crystal; symmetry; case; measured; functional; remark; result
ceria (CeO₂); #225; +0.75% biaxial strain in the (001) plane; -; r²SCAN; doubtful; electron effective mass m* 3.35 mₑ
hcp Mg; -; -; -; r²SCAN; -; "average DOS within approximately ±0.2 eV of the Fermi level 0.388 states/eV per atom; Drude plasma energy ħω_p averaged over directions 7.388 eV; in-plane Drude plasma frequency 7.175 eV; intraband plasma energy for polarisation parallel to the c axis 7.797 eV; ρ_0λ averaged over transport directions 10.49 10⁻¹⁶ Ω m²; ρλ figure of merit for basal-plane transport 10.92 10⁻¹⁶ Ω m²"
CsLaS₂; #166; -; -; PET-OMAD-S (machine-learned potential); -; "Voigt–Reuss–Hill shear modulus 17.47 GPa; polycrystalline Young's modulus (Hill) 45.55 GPa; C11 61.61 GPa; C12 25.05 GPa; C13 26.01 GPa; C33 71.84 GPa"
KLiTe; P4/nmm; -; -; PBEsol; -; bulk modulus B 22 GPa
γ-TiAl; P4/mmm; -; -; vdW-DF-cx; -; atomic volume 15.9 Å³ per atom
InAlPAs; P3m1; +2.4% biaxial strain in the (0001) plane, other dimensions held; -; GLLB-SC; -; computed E_g^dir 1.919 eV
B1 SrS; -; +1.5% biaxial strain in the (111) plane; unstrained SrS (Fm-3m): band gap 4.1 eV; HSE06@PBE; -; computed band gap E_g 3.44 eV
Hg2ZnS3; P3m1; -; -; r²SCAN; -; computed E_g^dir 0.369 eV
fluorite-type SrCl₂; #225; -; Poisson's ratio 0.327 (fluorite, single crystal, 298 K, isotropic Hill average from single-crystal elastic constants, Brillouin scattering), longitudinal speed of sound 4.307 km/s (fluorite, 300 K, Hill average from single-crystal constants, resonance), transverse speed of sound 2.173 km/s (fluorite, 298 K, isotropic Hill average from single-crystal constants, Brillouin scattering elastic constants), Debye temperature 224 K (fluorite, calorimetric, from low-temperature specific heat); revPBE+D3; -; "ν (Hill average) 0.323; longitudinal wave velocity of the polycrystalline aggregate 4.307 km s⁻¹; transverse acoustic velocity v_T in polycrystalline form 2.204 km s⁻¹; Debye temperature Θ_D from the average sound velocity 238.1 K"
Ni2Ga3; P-3m1; +2% biaxial strain in the (0001) plane, other dimensions held; -; PBEsol; -; "average DOS within approximately ±0.2 eV of the Fermi level 0.297 states/eV per atom; Drude plasma energy ħω_p averaged over directions 5.304 eV; in-plane Drude plasma frequency 5.684 eV; intraband plasma energy for polarisation parallel to the c axis 4.450 eV; ρ_0λ averaged over transport directions 13.36 10⁻¹⁶ Ω m²; ρλ figure of merit for basal-plane transport 11.78 10⁻¹⁶ Ω m²"
rock-salt NaF; Fm-3m; -; volume 12.49 Å³/atom (341 K, diffraction); PBEsol; -; atomic volume 12.4 Å³ per atom
Ti; Fm-3m; -; Ti (P63/mmc): plasma energy 2.52 eV (Drude fit by eye to infrared optical constants); r²SCAN; -; "average DOS within approximately ±0.2 eV of the Fermi level 1.570 states/eV per atom; ⟨v_F⟩ 3.473 10⁵ m/s; Drude plasma energy ħω_p averaged over directions 5.650 eV; ρ_0λ averaged over transport directions 5.930 10⁻¹⁶ Ω m²; E − E_hcp 71.07 meV atom⁻¹"
TiMoN; #119; -; -; r²SCAN; -; ρλ product along [001] 17.32 10⁻¹⁶ Ω m²
NaNbS₂; #194; -; -; GW (G0W0 from PBEsol); -; computed band gap E_g 0.97 eV
Au₂PdSn; #187; -; -; LDA; -; formation enthalpy -0.01 eV per atom
6H-SiC; #186; started as P63mc (form 2); band gap 3.03 eV (6H, 300 K); GW (G0W0 from PBE); -; computed band gap E_g 2.87 eV